First-principles data

With r2SCAN, we obtain for TaTi3C4 (Pm-3m) a volume of 10.4 A^3/atom.
Calculations on SiS₂ (silicon disulfide) (I4/mcm) with LDA yield a volume of 23.9 A^3/atom. Measurements on SiS2 (I-42d) find a volume of 21.34 Å³/atom (diffraction).
With BEEF-vdW, we obtain for C15H10O2 (P-1) (at 2 GPa) a volume of 9.1 A^3/atom. In the lab, C15H10O2 (P-1) at ambient pressure shows a volume of 9.78 Å³/atom (296 K, diffraction).
With PBEsol, we obtain for Mg4Pt2GaSn (P-6m2) a volume of 18.5 A^3/atom.
Calculations on Ba₂SrLu₄O₉ (R32) (at 10 GPa) with r2SCAN yield a volume of 14.9 A^3/atom.
With MACE-MPA-0 (machine-learned potential), we obtain for CaMgSn₂Al (I-4m2) a volume of 26.5 A^3/atom.
With LDA, we obtain for Y₄Hf₃ (I4/mmm) a volume of 25.0 A^3/atom.
With vdW-DF3-opt2, we obtain for K₅H₄Br (R-3m) a volume of 24.7 A^3/atom.
With r2SCAN+rVV10, we obtain for Nb₃AlN₂ (P6₃/mmc) a volume of 13.1 A^3/atom.
Calculations on fcc argon (at 3 GPa) with rVV10 yield a volume of 26.6 A^3/atom.
With MACE-MPA-0 (machine-learned potential), we obtain for wurtzite cadmium sulfide (P6₃mc) (+1% biaxial strain in the (10-10) plane) a volume of 26.5 A^3/atom. Experimentally, unstrained CdS (P63mc) has a volume of 25.12 Å³/atom (diffraction).
With PBEsol, we obtain for NaDyO₂ (R-3m) a volume of 13.7 A^3/atom.
Calculations on FeIn2SnO6 (R-3) (spins ferromagnetic) with PBEsol yield a volume of 12.4 A^3/atom.
Calculations on TiPtNiCd (I-4m2) with PBEsol yield a volume of 14.7 A^3/atom.
Calculations on ZrNiSi3 (Cmmm) with PBEsol yield a volume of 14.8 A^3/atom.
With SevenNet-l3i5 (machine-learned potential), we obtain for CsCl-type cobalt monosilicide (-1.6% uniaxial strain along [001]) a volume of 10.8 A^3/atom.
With PBEsol, we obtain for L12 CrPt3 (Pm-3m) (+1.5% biaxial strain in the (110) plane) a volume of 14.6 A^3/atom. In the lab, unstrained CrPt3 (Pm-3m) shows a volume of 14.52 Å³/atom (diffraction).
Calculations on La2Pt8P (Amm2) (+1.6% uniaxial strain along [100]) with PBEsol yield a volume of 18.3 A^3/atom.
Calculations on Cr₂PdB₂ (Immm) with MACE-MPA-0 (machine-learned potential) (remark: not the ground state) yield a volume of 10.0 A^3/atom.
With r2SCAN, we obtain for CaFeCl5 (C2/c) (remark: not the ground state) a volume of 25.8 A^3/atom.
Calculations on In4NPSb2 (R3m) with MACE-MPA-0 (machine-learned potential) yield a volume of 28.1 A^3/atom.
Calculations on ordered Rb₂Al₂.₅In₀.₅ (Imm2) with MACE-MPA-0 (machine-learned potential) yield a volume of 33.3 A^3/atom.
With HSE06, we obtain for SnCd₃STe₃ (P3m1) a volume of 34.0 A^3/atom.
Calculations on gamma-CuTi-type TiAg (+0.8% uniaxial strain along [110]) with r2SCAN yield a volume of 17.2 A^3/atom. Experimentally, unstrained TiAg (P4/mmm) has a volume of 17.17 Å³/atom (diffraction).